First-principles data

crystal	symmetry	system	theory	remark	highest-frequency Γ mode without LO–TO splitting [cm-1]	experiment
HfSSe	-	sheet	PBE	without LO-TO splitting	303	-
GeSi3	Pmn21	+1.5% biaxial strain in the (001) plane	MACE-MPA-0 (machine-learned potential)	without LO-TO splitting	393	Si0.75Ge0.25 (diamond-type random alloy, Fd-3m): highest zone-centre phonon 502 cm⁻¹ (film, 300 K, Raman scattering)
InGaPAs	P-4m2	+0.75% biaxial strain in the (001) plane	PBEsol	without LO-TO splitting	335	-
HfTe2	-	isolated sheet, +3% in-plane biaxial strain	PET-OMat-S (machine-learned potential)	without LO-TO splitting	160	-